Compound & Space group & Theory & Remark & Result & measured \\
\hline
Ga$_3$Cl$_7$ & Pna2$_1$, no. 33 & r2SCAN+rVV10 & - & pressure coefficient of the band gap dE_g/dP -69.2 meV/GPa; theoretical band gap volume deformation potential 0.81 eV; theoretical volume deformation potential of the minimum direct band gap 0.74 eV; bulk modulus B 11.7 GPa & - \\
CsMnP$_4$O$_{12}$ & P2$_1$, no. 4 & r2SCAN+U & - & pressure coefficient of the band gap dE_g/dP 0.4 meV/GPa; theoretical band gap volume deformation potential -0.01 eV; theoretical volume deformation potential of the minimum direct band gap 0.00 eV; logarithmic volume derivative of the magnetic moment 0.06; bulk modulus B 34.4 GPa & - \\
Ca$_2$SiO$_4$ & P2$_1$/c, no. 14 & DFT (r2SCAN) & - & pressure coefficient of the band gap dE_g/dP 55.2 meV/GPa; theoretical band gap volume deformation potential -5.29 eV; theoretical volume deformation potential of the minimum direct band gap -5.28 eV; bulk modulus B 95.8 GPa & bulk modulus 103 GPa (powder) \\
BaPt(AsO$_4$)$_2$ & C2/m, no. 12 & DFT (r2SCAN) & - & pressure coefficient of the band gap dE_g/dP 29.9 meV/GPa; theoretical band gap volume deformation potential -1.70 eV; theoretical volume deformation potential of the minimum direct band gap -2.84 eV; bulk modulus B 56.7 GPa & - \\
C$_{12}$H$_{12}$NO$_2$P & P2$_1$, no. 4 & r2SCAN+rVV10 & - & pressure coefficient of the band gap dE_g/dP -51.9 meV/GPa; theoretical band gap volume deformation potential 0.60 eV; theoretical volume deformation potential of the minimum direct band gap 0.42 eV; bulk modulus B 11.6 GPa & - \\
GeSF2 & Pnna & r2SCAN+rVV10 & - & pressure coefficient of the band gap dE_g/dP -140 meV/GPa; theoretical band gap volume deformation potential 1.56 eV; theoretical volume deformation potential of the minimum direct band gap 1.56 eV; bulk modulus B 11.2 GPa & - \\
AgC3O5N5 & P21/c & DFT (r2SCAN) & - & pressure coefficient of the band gap dE_g/dP -70.8 meV/GPa; theoretical band gap volume deformation potential 0.59 eV; theoretical volume deformation potential of the minimum direct band gap 0.57 eV; bulk modulus B 8.3 GPa & - \\
Ba$_3$SrIrO$_6$ & R$\bar{3}$c, no. 167 & DFT (r2SCAN) & - & pressure coefficient of the band gap dE_g/dP -9.1 meV/GPa; theoretical band gap volume deformation potential 0.89 eV; theoretical volume deformation potential of the minimum direct band gap 0.89 eV; logarithmic volume derivative of the magnetic moment 0.08; bulk modulus B 97.6 GPa & - \\
Bi$_2$Se$_3$ & P2$_1$/m, no. 11 & r2SCAN+rVV10 & - & pressure coefficient of the band gap dE_g/dP 21.6 meV/GPa; theoretical band gap volume deformation potential -0.66 eV; theoretical volume deformation potential of the minimum direct band gap 1.87 eV; bulk modulus B 30.4 GPa & Bi2Se3 (rhombohedral tetradymite, R-3m): bulk modulus 53 GPa (300 K, high-pressure powder XRD) \\
BaCa4Co2N4 & P4/ncc & DFT (r2SCAN) & - & pressure coefficient of the band gap dE_g/dP 10.1 meV/GPa; theoretical band gap volume deformation potential -0.70 eV; theoretical volume deformation potential of the minimum direct band gap -0.76 eV; logarithmic volume derivative of the magnetic moment 0.20; bulk modulus B 70.1 GPa & - \\
BaNi(CO3)2 & R-3 & r2SCAN+U & - & pressure coefficient of the band gap dE_g/dP 17.8 meV/GPa; theoretical band gap volume deformation potential -1.35 eV; theoretical volume deformation potential of the minimum direct band gap -1.43 eV; logarithmic volume derivative of the magnetic moment 0.03; bulk modulus B 75.8 GPa & - \\
apatite-type Sr$_{10}$(PO$_4$)$_6$S & - & DFT (r2SCAN) & - & pressure coefficient of the band gap dE_g/dP 26.9 meV/GPa; theoretical band gap volume deformation potential -2.09 eV; theoretical volume deformation potential of the minimum direct band gap -2.09 eV; bulk modulus B 77.5 GPa & - \\
RbTbS2 & R-3m & r2SCAN+rVV10 & 4f levels left out & pressure coefficient of the band gap dE_g/dP -44.5 meV/GPa; theoretical band gap volume deformation potential 2.18 eV; theoretical volume deformation potential of the minimum direct band gap 2.36 eV; bulk modulus B 48.9 GPa & - \\
MgCdTeSe & Cc & r2SCAN+rVV10 & - & pressure coefficient of the band gap dE_g/dP 75.1 meV/GPa; theoretical band gap volume deformation potential -3.44 eV; theoretical volume deformation potential of the minimum direct band gap -3.44 eV; bulk modulus B 45.8 GPa & - \\
Te2Se & P63mc & r2SCAN+rVV10 & - & pressure coefficient of the band gap dE_g/dP -95.4 meV/GPa; theoretical band gap volume deformation potential 2.44 eV; theoretical volume deformation potential of the minimum direct band gap 1.85 eV; bulk modulus B 25.6 GPa & - \\
YScSi4CN6 & P63mc & DFT (r2SCAN) & - & pressure coefficient of the band gap dE_g/dP 1.1 meV/GPa; theoretical band gap volume deformation potential -0.21 eV; theoretical volume deformation potential of the minimum direct band gap -0.21 eV; bulk modulus B 185 GPa & - \\
Ca$_3$BCNCl$_2$ & Pnma, no. 62 & DFT (r2SCAN) & - & pressure coefficient of the band gap dE_g/dP -25.3 meV/GPa; theoretical band gap volume deformation potential 1.47 eV; theoretical volume deformation potential of the minimum direct band gap 1.47 eV; bulk modulus B 58.1 GPa & - \\
MgGeTeO$_6$ & P$\bar{3}$1c, no. 163 & DFT (r2SCAN) & - & pressure coefficient of the band gap dE_g/dP 38.4 meV/GPa; theoretical band gap volume deformation potential -4.91 eV; theoretical volume deformation potential of the minimum direct band gap -4.80 eV; bulk modulus B 128 GPa & - \\
arsenopyrite-type RuSbTe & - & DFT (r2SCAN) & - & pressure coefficient of the band gap dE_g/dP 9.9 meV/GPa; theoretical band gap volume deformation potential -1.16 eV; theoretical volume deformation potential of the minimum direct band gap -0.86 eV; bulk modulus B 118 GPa & - \\
SrLaCuS$_3$ & Pnma, no. 62 & DFT (r2SCAN) & - & pressure coefficient of the band gap dE_g/dP -17.8 meV/GPa; theoretical band gap volume deformation potential 1.21 eV; theoretical volume deformation potential of the minimum direct band gap 1.21 eV; bulk modulus B 68.1 GPa & - \\
Mn8O13F3 & Pm & r2SCAN+U & - & pressure coefficient of the band gap dE_g/dP -2.8 meV/GPa; theoretical band gap volume deformation potential 0.45 eV; theoretical volume deformation potential of the minimum direct band gap 2.65 eV; logarithmic volume derivative of the magnetic moment 0.35; bulk modulus B 160 GPa & - \\
glaserite-type K$_3$YV$_2$O$_8$ & - & DFT (r2SCAN) & - & pressure coefficient of the band gap dE_g/dP 8.8 meV/GPa; theoretical band gap volume deformation potential -0.42 eV; theoretical volume deformation potential of the minimum direct band gap -0.41 eV; bulk modulus B 48.3 GPa & - \\
ordered BaTe$_{0.5}$S$_{0.5}$ & Pmmn, no. 59 & r2SCAN+rVV10 & - & pressure coefficient of the band gap dE_g/dP -52.1 meV/GPa; theoretical band gap volume deformation potential 1.98 eV; theoretical volume deformation potential of the minimum direct band gap 1.98 eV; bulk modulus B 38.0 GPa & - \\
Cs$_2$LiRhH$_6$ & P$\bar{3}$m1, no. 164 & DFT (r2SCAN) & - & pressure coefficient of the band gap dE_g/dP 64.1 meV/GPa; theoretical band gap volume deformation potential -1.13 eV; theoretical volume deformation potential of the minimum direct band gap -1.13 eV; bulk modulus B 17.7 GPa & - \\